First-principles data

| compound | symmetry | system | lab value | functional | remark | result |
|---|---|---|---|---|---|---|
| tetragonal ZnAgCaSi2 | I-4m2 | - | - | HISS | - | density of states N(E) averaged over approximately EF ± 0.2 eV 0.144 states/eV per atom |
| WTa2VC3 | R3m | - | - | BEEF-vdW | - | formation energy from the elements -0.41 eV atom⁻¹ |
| rhombohedral Sc2SiTe | R-3m | +2% equibiaxial strain in (10-10), other strain components zero | - | PET-OMat-S (machine-learned potential) | without LO-TO splitting | highest-frequency Γ mode without LO–TO splitting 294 cm^-1 |
| monoclinic Hg5S2SeTe2 | C2/m | - | - | r²SCAN | - | formation energy from the elements -0.08 eV atom⁻¹ |
| zinc-blende Si0.5Ge0.5 | F-43m | +2.4% equibiaxial strain in (110), other strain components zero | - | Tersoff (force field) | - | lowest q = 0 optical phonon frequency ν_opt (minus sign if imaginary) 414.1 cm^-1 |
| rhombohedral HfScYMgO6 | R3 | -2.4% isotropic strain within the (0001) plane | - | GGA-PBEsol | - | total (electronic + ionic) dielectric constant 15.6 |
| L12 Co3Pt | - | - | - | LDA | without LO-TO splitting | highest-frequency Γ mode without LO–TO splitting 236 cm^-1 |
| orthorhombic Sn2Al2Mg4CaSr | Amm2 | - | - | GGA-PBEsol | - | θD^el 338.2 K |
| tetragonal Ga2ZnPdCa | I-4m2 | - | - | GGA-PBEsol | without LO-TO splitting | highest-frequency Γ mode without LO–TO splitting 220 cm^-1 |
| monoclinic Bi2Ba2O2Se3 | C2/m | - | Bi2Ba2O2Se3 (P21/c): volume = 26.45 Å³/atom (295 K, diffraction) | HSE06 | - | V/N 26.9 Å³/atom |
| MoB | I41/amd | +1.6% biaxial strain in the (100) plane, other dimensions held | unstrained MoB (α, I41/amd): band gap = 0 eV (metallic, no gap) | HSE06 | - | calculated Eg 0.00 eV |
| zinc-blende beryllium selenide | - | - | band gap = 4.0 eV | DD-r²SCANH | - | calculated Eg 3.96 eV |
| Y2AgGe | Amm2 | on the lattice of Y2AgSi | - | r²SCAN | - | total EPC strength λ 0.204; average distance an electron travels between collisions at 300 K 7.266 nm |
| paramontroseite vanadium dioxide | Pnma | +2% equibiaxial strain in (001), other strain components zero | - | MACE-MPA-0 (machine-learned potential) | doubtful: it relaxed to a cell whose proportions differ from the given one's by over 8% | E_strain 10.28 meV atom⁻¹; half-trace of the in-plane stress tensor (compression negative) 6.964 GPa |
| hexagonal Hf2ScB6 | P6/mmm | - | - | PET-OMat-S (machine-learned potential) | without LO-TO splitting | highest-frequency Γ mode without LO–TO splitting 793 cm^-1 |
| trigonal KNa2At3 | P-3m1 | - | - | TM | - | CBM effective mass 0.22 m0 |
| tetragonal Cu2LiSbS4 | I-42m | - | - | SevenNet-l3i5 (machine-learned potential) | - | formation energy from the elements -0.44 eV atom⁻¹ |
| rhombohedral ordered PbS0.25Se0.75 | R3m | - | - | LDA | - | CBM effective mass 0.33 m0 |
| MgCd5S3Se3 | P3m1 | - | - | r²SCAN | - | formation energy from the elements -0.92 eV atom⁻¹ |
| tetragonal InRu2Hf | P4/mmm | - | - | PET-OMat-S (machine-learned potential) | - | formation energy from the elements -0.41 eV atom⁻¹ |
| orthorhombic Ga2ZnCo6V3 | Immm | - | - | MVS | - | net magnetization 0.44 μB/atom |
| tetragonal CuAgHf2 | P4mm | - | - | LDA | - | density of states N(E) averaged over approximately EF ± 0.2 eV 0.510 states/eV per atom; average Fermi velocity 5.207 10⁵ m/s |
| tetragonal CdCsP | P4/nmm | - | - | r²SCAN | without LO-TO splitting | highest-frequency Γ mode without LO–TO splitting 244 cm^-1 |
| cubic PdMgTe | F-43m | - | - | rVV10 | - | V/N 22.6 Å³/atom |